Computed values

compound, space group, case, method, remark, result, experiment
VCu2, P6/mmm, -, r2SCAN meta-GGA, -, calculated band gap 0.0 eV, -
SnSbO2I, I4mm, -, revTPSS, -, mean atomic volume 20 Å³ per atom, -
sodium lead antimonide NaPbSb, #186, -, DFT (PBEsol), -, bulk modulus K 21 GPa, -
cesium thallium tantalum selenide Cs2TlTaSe4, #121, -, DFT-LDA, doubtful, direction-averaged hole mass mh (harmonic mean) 1.113 m0, -
Si3GeSn2, #156, -, DFT-LDA, -, mean density of states in a window of roughly ±0.2 eV centred on EF 0.022 states/eV per atom, -
intermetallic Al3Zn2Sn, #123, -, r²SCAN+SOC, -, formation energy 0.2 eV per atom, -
AuSbSn, #216, -, LAK, -, formation energy 0.1 eV per atom, -
T′-La2CuO4, #139, -, DFT-LDA, -, mean density of states in a window of roughly ±0.2 eV centred on EF 0.172 states/eV per atom, -
2H-ScCuO2, -, -, HSE06 hybrid DFT, -, calculated band gap 3.7 eV, ScCuO2 (phase not stated): band gap = 3.5 eV
intermetallic Ni3Sn4, #12, under +3.6% shear between [010] and [100], HSE06 hybrid DFT, -, mean density of states in a window of roughly ±0.2 eV centred on EF 0.294 states/eV per atom; elastic strain energy 3.734 meV atom⁻¹; σ_shear 1.944 GPa, -
manganese carbide Mn2C, #140, -, DFT (PBEsol), -, mean atomic volume 8 Å³ per atom, -
β-cristobalite SiO2, #122, -, Tersoff (force field), -, mean atomic volume 16 Å³ per atom, SiO2 (P3221): volume = 13.03 Å³/atom (diffraction)
Sr6AsN, #12, "uniaxial strain ∥ [100]: -3%, transverse dimensions constant", CHGNet 0.3.0 (machine-learned potential), without LO-TO splitting, maximum zone-center phonon frequency (no LO-TO splitting) 219 cm^-1, -
KHO, #4, -, r²SCAN+D3(BJ), -, average ε∞ 2.366; orientationally averaged refractive index in the long-wavelength limit 1.538, "KHO (P21/m): refractive index = 1.497 (at 589 nm, greatest principal value)"
HfZrCu2, P4mm, -, DFT (PBEsol), -, "c13 113.0 GPa; c33 190.2 GPa; c44 72.45 GPa; Drude ħω_p (rms average over x, y and z) 4.948 eV; Drude ħω_p (ab-plane component) 5.214 eV; c-axis Drude plasma frequency 4.366 eV", -
TeSeO6, R-3, "+2.4% uniaxial strain along [0001], other dimensions held", N12-SX, -, calculated band gap 2.3 eV, -
cobalt platinum oxide CoPt3O6, #65, -, r2SCAN meta-GGA, not the ground state, largest atomic spin magnetic moment 2.667 μ_B, -
In7As2P5, R3m, -, r2SCAN meta-GGA, -, D_calc 4.958 g/cm^3; mean nearest-neighbour distance 2.569 Å; unit cell dimension a 4.217 Å; cell parameter along the c axis 72.32 Å; P-site bond length averaged over the 4 nearest neighbours 2.569 Å, -
rubidium sodium copper sulfide RbNa2CuS2, #139, -, r2SCAN meta-GGA, without LO-TO splitting, maximum zone-center phonon frequency (no LO-TO splitting) 428 cm^-1, -
copper zinc tin selenide Cu2ZnSnSe4, #121, -, GAM, -, calculated band gap 0.0 eV, "Cu2ZnSnSe4 (tetragonal (kesterite or stannite), I-4): band gap = 0.93 eV (300 K, spectroscopic ellipsometry)"
K4SnPbSe2Te2, #6, -, DFT (PBEsol), -, calculated band gap 0.9 eV, -
Ca2SnF8, C2/m, -, RS-DDH, -, calculated band gap 10.1 eV, -
MoSi2-type Zr2Pd, #139, -, PBEsol+DMFT, -, maximum long-time d-shell magnetic moment in the paramagnetic phase 0.022 μ_B; largest instantaneous d-shell magnetic moment 0.796 μ_B; quasiparticle mass enhancement 1.009, -
In2Ga2AsP2Sb, #3, -1% (100) biaxial strain, HISS, -, mean atomic volume 25 Å³ per atom, -
Ga3AlAs2Sb2, R3m, +1% uniaxial strain along [1-100], MACE-MPA-0 (machine-learned potential), -, elastic strain energy 0.561 meV atom⁻¹; axial stress under uniaxial loading (tensile positive) 0.675 GPa, -
hcp In, -, relaxed from Cmcm, r2SCAN meta-GGA, -, mean density of states in a window of roughly ±0.2 eV centred on EF 0.443 states/eV per atom; Fermi-surface average of vF 14.34 10⁵ m/s, -
intermetallic CdRhNiPb, #216, -, SevenNet-0 (machine-learned potential), -, minimum optical phonon frequency ω_min at the Γ point (imaginary modes negative) 70.55 cm^-1, -
GeS, #156, +1% (0001) biaxial strain, r²SCAN+rVV10, without LO-TO splitting, maximum zone-center phonon frequency (no LO-TO splitting) 370 cm^-1, -
K2Na2OSe, P4mm, -1.6% biaxial strain in the (100) plane, DFT (PBEsol), -, mean atomic volume 22 Å³ per atom, -
sodium indium oxide NaInO2, #160, -, r2SCAN meta-GGA, doubtful: two programs disagree under PBEsol, lattice thermal conductivity in the c direction at 300 K 5.509 W/(m K), -
cubic perovskite BaMoO3, #221, -3% [111] uniaxial strain, DFT (PBEsol), -, mean density of states in a window of roughly ±0.2 eV centred on EF 0.360 states/eV per atom; elastic strain energy 8.857 meV atom⁻¹; axial stress under uniaxial loading (tensile positive) -7.238 GPa, -
magnesium tantalum niobium nitride Mg4TaNbN6, #8, "ε_biax = +2.4% in the (100) plane, all other strains zero", r2SCAN meta-GGA, -, calculated minimum direct band gap 3.323 eV, -